Calculated properties

| Compound | Symmetry | Case | Theory | Remark | Result | measured |
|---|---|---|---|---|---|---|
| CuGaO2 | I-42d | - | PET-OMAD-S (machine-learned potential) | without LO-TO splitting | highest zone-center phonon frequency 637 cm-1 | CuGaO2 (rhombohedral delafossite, R-3m): highest zone-centre phonon = 729 cm⁻¹ (Raman spectroscopy) |
| ordered Ba$_{0.5}$Sr$_{0.5}$O | No. 123 | - | DSH | - | calculated band gap 5.10 eV | - |
| AgKCsF$_{5}$ | No. 47 | - | PET-MAD-S 1.6 (machine-learned potential) | - | elastic Debye temperature 158.3 K | - |
| ordered Sn$_{0.5}$Si$_{0.125}$Ge$_{0.375}$ | No. 8 | +0.5% strain applied along the [001] axis | SevenNet-0+D3(BJ) (machine-learned potential) | - | volume 28.4 Å³/atom | - |